DFT results

MnGeP2 chalcopyrite
functional: B3LYP
formation energy: -0.34 eV/atom

T′-phase CuNd2O4
functional: PBE
formation energy: -2.53 eV/atom

L21 GaHfNi2
functional: optB86b-vdW
formation energy: -0.57 eV/atom

Heusler Ni2HfAl (Fm-3m)
functional: PBE0
formation energy: -0.64 eV/atom
expt.: formation enthalpy = -232.8 kJ/mol (high-temperature direct synthesis calorimetry)

tetragonal Na3PS4
functional: BEEF-vdW
formation energy: -0.93 eV/atom

RbH3Se2O6 (P212121)
functional: HSEsol
formation energy: -1.11 eV/atom

FeBr2 (P-3m1)
functional: PET-OMATPES (a learned potential that was trained on r²SCAN), at its own relaxed structure and not DFT's
formation energy: -0.72 eV/atom
expt.: formation enthalpy = -249.8 kJ/mol, or -0.863 eV/atom (298 K)

HfB2O5 (P21/c)
functional: HSEsol
formation energy: -3.04 eV/atom

alpha-CdSO4
functional: revPBE
formation energy: -1.19 eV/atom
expt.: formation enthalpy = -933 kJ/mol (orthorhombic, 298 K)

foordite (Nb2SnO6)
functional: HSE06
formation energy: -2.43 eV/atom

monoclinic HfO2
functional: HSEsol
formation energy: -3.74 eV/atom
expt.: formation enthalpy = -1144.7 kJ/mol (monoclinic, 298 K)

B20 FeGe
functional: BEEF-vdW
formation energy: -0.01 eV/atom

IrGe (Pnma)
functional: MS2
formation energy: -0.33 eV/atom
expt.: formation enthalpy = -66.21 kJ/mol (direct synthesis calorimetry)

Bi12GeO20 (I23)
functional: BEEF-vdW
formation energy: -1.29 eV/atom

L12 AlZr3
functional: rev-vdW-DF2
formation energy: -0.31 eV/atom

half-Heusler ZnLiN
functional: revPBE
formation energy: -0.15 eV/atom
expt.: formation enthalpy = -137 kJ/mol (powder, high-temperature oxide melt drop solution calorimetry)

clathrate-I Au3Ba4Ge20
functional: revPBE+D3
formation energy: -0.34 eV/atom

GaZrPd2 (Fm-3m)
functional: r²SCAN
formation energy: -0.74 eV/atom

francisite (BiCu3O8Se2Cl)
functional: r²SCAN
formation energy: -0.93 eV/atom

C40 CrSi2 (P6222)
functional: SCAN
formation energy: -0.22 eV/atom
expt.: formation enthalpy = -23.1 kcal/mol (298 K)

Ag3Ba4Ge20 (Pm-3n)
functional: HSE06
formation energy: -0.27 eV/atom

chalcopyrite ZnSnP2 (I-42d)
functional: vdW-DF3-opt2
formation energy: -0.19 eV/atom
expt.: formation enthalpy = -86.6 kJ/mol

SeO2 (P42/mbc)
functional: PBEsol
formation energy: -0.75 eV/atom
expt.: formation enthalpy = -230 kJ/mol (298 K)

rhombohedral Ni3S2
functional: HSEsol
formation energy: -0.47 eV/atom
expt.: formation enthalpy = -202.9 kJ/mol (298 K)

InLiS2 (Pna21)
functional: r²SCAN
formation energy: -1.14 eV/atom

cubic CaTiO3 (Pm-3m)
functional: BLYP
formation energy: -3.21 eV/atom
expt.: CaTiO3 (Pnma): formation enthalpy = -397.4 kcal/mol

RbBO2 (R-3c)
functional: r²SCAN+rVV10
formation energy: -2.48 eV/atom
expt.: formation enthalpy = -974.9 kJ/mol (298 K)

Be2SiO4 (R-3)
functional: optB88-vdW
formation energy: -3.02 eV/atom
expt.: formation enthalpy = -2117 kJ/mol (298 K, NIST-JANAF thermochemical tables)

Rh2GdSi2 (I4/mmm)
functional: r²SCAN
formation energy: -1.17 eV/atom

Sn3ZnCs2Se8 (P212121)
functional: r²SCAN, corrected for spin-orbit coupling
formation energy: -0.81 eV/atom

alpha-Sn2Hg3K2S8
functional: BLYP
formation energy: -0.49 eV/atom

NiGd (Cmcm)
functional: r²SCAN
formation energy: -0.32 eV/atom
expt.: formation enthalpy = -60 kJ/mol (by direct synthesis calorimetry)